We ran GW (G₀W₀@r2SCAN) on Mg3MoN4 in I-42m and found that its computed Eg is 4.10 eV.
In the lab, BiSbSe2Te (tetradymite solid solution, R-3m) shows a band gap of 0.3 eV (77 K, scanning tunneling spectroscopy). When BiSbSe2Te in R3m is calculated with HSE06, the computed smallest direct gap is 0.99 eV.